DFT results

crystal, symmetry, system, functional, remark, result, experiment
GaPtHfLi, No. 216, -, LAK, -, V/N 15.7 A^3/atom, -
Sn5SSe2Te2, R-3m, -, r²SCAN, -, V/N 28.5 A^3/atom, -
Ca₂MgF₆, No. 162, under uniaxial strain of +1.5% in the [0001] direction, PBEsol, -, calculated E_g^dir 6.816 eV, -
rocksaline MoMgN₂, -, under biaxial strain of -3% in the (101̄0) plane, r²SCAN, -, c 10.20 angstrom; crystal density 6.681 g/cc; average nearest-neighbour interatomic distance 2.085 angstrom; shortest Mo nearest-neighbour distance 2.083 angstrom; distance from molybdenum to the furthest atom in its first coordination sphere 2.129 angstrom; (101̄0) out-of-plane strain 1.470 %, "unstrained MoMgN2 (P63/mmc): a = 2.911, c = 10.55 Å (powder XRD)"
SnAgBr₃, No. 1, -, PBEsol, -, "lowest optical-branch frequency at the BZ center (negative for an imaginary mode) 22.30 cm⁻¹; relative permittivity ε_r (electronic contribution, averaged over directions) 4.946; directionally averaged long-wavelength refractive index 2.224", -
B19 RhMo, -, under uniaxial strain of +2.4% in the [010] direction, r²SCAN, -, lowest optical-branch frequency at the BZ center (negative for an imaginary mode) 33.73 cm⁻¹, -
pyrite-type RuS2, Pa-3, -, r²SCAN, -, bulk elastic modulus 183 GPa, -
rock-salt MgSe, Fm-3m, +5.4% shear strain between [110] and [001], PBEsol+D3, without LO-TO splitting, ω_max(Γ) 199 cm⁻¹, -
In₄AsSb₃, No. 115, -, PBEsol, -, bulk elastic modulus 45 GPa, -
BrCl, No. 63, "+1% equibiaxial strain in (100), other strain components zero", r2SCAN+D3(BJ), doubtful: it relaxed to a cell whose proportions differ from the given one's by over 8%, lowest optical-branch frequency at the BZ center (negative for an imaginary mode) 14.01 cm⁻¹, -
Cu2InGaSe2O2, Fmm2, -, AM05, -, calculated VBM–CBM gap 0.00 eV, -
4H-Ge, No. 194, under uniaxial strain of -1.6% in the [112̄0] direction, r²SCAN, -, V/N 22.6 A^3/atom, "unstrained Ge (Fd-3m): volume 22.64 Å³/atom (298 K, diffraction)"